Ag5Cu3HP4O16 (C2/c): theory against experiment

### Volume
| source | value | notes |
|---|---|---|
| r2SCAN+U | 11.88 Å³/atom | calculated |
| r2SCAN | 11.88 Å³/atom | calculated |
| expt. | 11.91 Å³/atom | 293 K, diffraction |